Computed values

Crystal	Symmetry	System	Functional	Volume per atom [A^3/atom]	measured
PdBiSn	R3m	-	PET-OMat-S (machine-learned potential)	25.0	-
PbCd₄SSe₄	#160	-	DFT-r2SCAN	23.6	-
NbPd₂	#71	under uniaxial strain of +3% in the [100] direction	CHGNet 0.3.0 (machine-learned potential)	16.1	-
Na₂GaI₃	#12	chemically ordered, Immm	DFT-r2SCAN	34.5	-
Y₃Tl	#221	-	DFT (LDA)	26.3	-
Ti3Mo4	I4/mmm	at 2.5 GPa	DFT-r2SCAN	15.8	-
C₁₃H₁₂N₂O₂	#2	under 2 GPa	PET-OMat-S+D3(BJ) (machine-learned potential)	8.3	C13H12N2O2 (P-1) at ambient pressure: volume = 10.06 Å³/atom (298 K, diffraction)
Sn₂TaZrO₆	#160	-	MACE-MPA-0 (machine-learned potential)	14.8	-